First-principles data

Calculations on BaSrFe4O8(0001) (space group P-31m, no. 162) with r2SCAN+U yield a γ_surf of 0.93 J/m^2.
Calculations on Ag8MnHf4O4(PO4)7 (space group P1, no. 1) with r²SCAN (remark: the magnetic order is undecided) yield a magnetic moment of 0.04 μB per atom.
Calculations on BiPuO4 (space group I41/amd, no. 141) with r²SCAN yield a largest local moment of 3.23 μB, a saturation magnetization of 0.44 T, a magnitude of the spin polarisation P at the Fermi energy of 89 % and a lowest energy among non-FM spin configurations, referenced to FM of 56 meV per magnetic atom.
Calculations on Ga2Se5 (space group C2/m, no. 12) with r2SCAN+D4 yield a bulk modulus of 22 GPa.
Calculations on CaLaCoNbO6 (space group Pc, no. 7) with r²SCAN yield an elongation of the equilibrium crystal habit of 1.06.
Calculations on pyroxmangite (MnSiO3) (space group P-1) with r2SCAN+U (remark: the magnetic order is undecided) yield a magnetic moment of 0.00 μB per atom.
With r2SCAN+rVV10, we obtain for K2Pb2O3(310) (space group I213, no. 199) a γ_surf of 0.58 J/m^2.
Calculations on NaRuAs (space group P4/nmm, no. 129) with r²SCAN yield a formation enthalpy of -0.51 eV atom⁻¹.
Calculations on Y2Sc2O (space group P4/mmm) with r²SCAN yield a formation enthalpy of -1.21 eV atom⁻¹.
Calculations on Sc4O5 (space group I4/m) with r²SCAN yield an elongation of the equilibrium crystal habit of 1, a particle flatness (Wulff model) of 1.028, a fraction of the Wulff shape covered by the predominant {hkl} family of 39 %, a weighted surface energy of the Wulff shape of 1.21 J/m^2, an energy of formation of a 5 nm nanocrystal of -3.367 eV atom⁻¹ and a sphericity of the equilibrium crystal shape of 0.91.
Calculations on KIn5S8 (space group C2/m) with r2SCAN+rVV10 yield a formation enthalpy of -0.90 eV atom⁻¹.
With HSE06, we obtain for AlTa2O6 (space group Cmmm, no. 65) a calculated energy band gap of 1.05 eV.
Calculations on Fe5SiB2(001) (space group I4/mcm, no. 140) with RPBE yield an adsorption energy of atomic oxygen at the GGA-RPBE level of -0.013 eV.
With PBEsol, we obtain for Y5SbTe4 (space group I4/m) a V/N of 28.2 Å3/atom.
Calculations on NaPt3Si2 (space group Imm2) with r²SCAN yield a magnetic moment of 0.00 μB per atom.
With r²SCAN, we obtain for Ti3Se4 (space group P63/m, no. 176) a V/N of 21.8 Å3/atom.
With r2SCAN+rVV10, we obtain for Cs2Ag2ZrTe4 (space group C222, no. 21) a V/N of 36.2 Å3/atom. In experiments on it, the volume is 35.74 Å³/atom (diffraction).
Calculations on B2 ScMg (space group Pm-3m, no. 221) with r²SCAN (remark: the magnetic order is undecided) yield a largest local moment of 0.19 μB, a saturation magnetization of 0.00 T, a magnitude of the spin polarisation P at the Fermi energy of 0.00 % and a lowest energy among non-FM spin configurations, referenced to FM of -1 meV per magnetic atom.
With r²SCAN, we obtain for FeSi-type CoGe(100) (NM calculation) an electron work function of 4.54 eV.
Calculations on Zn2V4O9 (space group P-1) with r2SCAN+U yield a calculated density of 5.26 g/cm3 and an E_hull (compound itself excluded from the hull) of 59 meV/atom.
Calculations on Ti3Re2Pt(110) (space group P4/mmm, no. 123) with r²SCAN yield a γ_surf of 2.68 J/m^2.
Calculations on MgRh3B2 (space group P6/mmm, no. 191) with r²SCAN yield a magnetic moment of 0.00 μB per atom.
Calculations on NdTaO4 (space group P2/c, no. 13) with r²SCAN yield an energy of the self-trapped hole level above the valence band maximum of 1.86 eV and a stabilisation energy of the self-trapped hole relative to the delocalised hole of 0.53 eV.
Calculations on quaternary Heusler MnCoNiSn (space group F-43m, no. 216) with r²SCAN yield a bulk modulus of 154 GPa.
Calculations on kesterite Ag2ZnSiS4 with HSE06+D3 yield a V/N of 20.1 Å3/atom.
With r²SCAN, we obtain for the (20-1) surface plane of Pt8(SO4)7(SeO4) (space group C2, no. 5) a γ_surf of 0.54 J/m^2.
With HSE06, we obtain for SrZnO2 (space group Pnma, no. 62) a calculated E_g^dir of 3.89 eV. Experiment gives SrZnO2 (Pnma) a band gap of 3.95 eV (nanostructure, optical absorption edge).
With r²SCAN, we obtain for HfPd5Si (space group P4/mmm, no. 123) a calculated density of 11.28 g/cm3, an E_hull (compound itself excluded from the hull) of -23 meV/atom, an E_coh of 5.32 eV atom⁻¹ and a N(E_F) of 0.20 per eV per atom.
Calculations on BaReN3(130) (space group C2/c, no. 15) with r²SCAN yield a γ_surf of 0.59 J/m^2.
Calculations on La2O2Te (space group I4/mmm, no. 139) with HSE06 yield a calculated E_g^dir of 3.06 eV, a calculated energy gap including spin-orbit interaction of 2.58 eV, a calculated density of 6.52 g/cm3 and an E_hull (compound itself excluded from the hull) of -206 meV/atom.
With r2SCAN+rVV10, we obtain for MoSBr (space group F-43m, no. 216) a V/N of 20.6 Å3/atom.
With r²SCAN, we obtain for Nb3As(111) (space group Pm-3n, no. 223) a γ_surf of 2.06 J/m^2.